DFT results

At the PBEsol level, rhombohedral In3Rh4Sc (No. 166) shows a volume of 16.1 Å³ per atom.

According to MS2, tetragonal Sn2Pb3Se5 (No. 139) (+1% biaxial strain in the (001) plane) has a volume of 28.3 Å³ per atom.

At the r2SCAN level, hexagonal TiNb4C3 (No. 194) (at 16 GPa) shows a volume of 12.5 Å³ per atom.

At the r2SCAN level, monoclinic Cu6Ag6RuCo3 (No. 6) (+0.5% uniaxial strain along [100]) (remark: doubtful) shows a volume of 13.9 Å³ per atom.

As measured, C6H8N10O10 (P-1) has a volume of 10.11 Å³/atom (173 K, diffraction). According to PET-OMAD-S+D3(BJ) (machine-learned potential), C6H8N10O10 (P-1) has a volume of 9.9 Å³ per atom.

According to HSE06, tetragonal HgZnCuBSe4 (No. 82) (-0.5% uniaxial strain along [100]) has a volume of 21.1 Å³ per atom.

According to rev-vdW-DF2, monoclinic ZrSeTe (No. 10) (remark: doubtful: it relaxed to a cell whose proportions differ from the given one's by over 8%) has a volume of 27.8 Å³ per atom.

According to MACE-MPA-0 (machine-learned potential), Ga4B3P7 (R3) has a volume of 16.4 Å³ per atom.

At the SevenNet-0+D3(BJ) (machine-learned potential) level, tetragonal O (oxygen) (No. 136) (remark: doubtful: it relaxed to a cell whose proportions differ from the given one's by over 8%) shows a volume of 19.9 Å³ per atom.

At the r2SCAN level, tetragonal SnCd2La5 (No. 140) (-2.4% biaxial strain in the (001) plane) shows a volume of 31.8 Å³ per atom.

According to r2SCAN, orthorhombic AuAg3Ti3 (No. 65) (-1.6% biaxial strain in the (010) plane) has a volume of 16.7 Å³ per atom.

At the HSE06 level, orthorhombic PtNiNb2 (No. 25) (at 2 GPa) shows a volume of 15.0 Å³ per atom.

According to PBEsol, La2Ir3InSi4 (P-4m2) (at 1.5 GPa) has a volume of 18.1 Å³ per atom.

As measured, GeS2 (I-42d) has a volume of 22.88 Å³/atom (diffraction). According to PBEsol+D3(BJ), tetragonal GeS2 (germanium disulfide) (No. 137) (remark: doubtful: it relaxed to a cell whose proportions differ from the given one's by over 8%) has a volume of 20.8 Å³ per atom.

According to PBEsol, hexagonal SnIn2C (No. 194) has a volume of 19.5 Å³ per atom.

According to WC, hexagonal Al2CuInO4 (No. 187) has a volume of 10.9 Å³ per atom.

According to r2SCAN, WMoRuCo3 (R3m) has a volume of 12.9 Å³ per atom.

According to r2SCAN, Mg3WPt12 (P4/mmm) has a volume of 15.2 Å³ per atom.

At the PBEsol level, rhombohedral AlBiO3 (No. 160) shows a volume of 11.1 Å³ per atom.

According to BLYP, monoclinic CoIr3Ru3 (No. 8) (spins parallel) has a volume of 14.4 Å³ per atom.

At the MACE-MPA-0 (machine-learned potential) level, tetragonal Cu5PO4Te (No. 129) shows a volume of 13.6 Å³ per atom.

At the TM level, tetragonal CrBaS2 (No. 129) (-1.5% biaxial strain in the (001) plane) shows a volume of 22.9 Å³ per atom.

At the MACE-MPA-0 (machine-learned potential) level, HfZrO2Se2 (Pmm2) (at 2 GPa) shows a volume of 19.9 Å³ per atom.

In experiments on LiNbO3 (R3c), the volume is 10.55 Å³/atom (diffraction). At the r2SCAN+D3(BJ)-ATM level, rhombohedral LiNbO3 (lithium niobate) (No. 160) shows a volume of 12.3 Å³ per atom.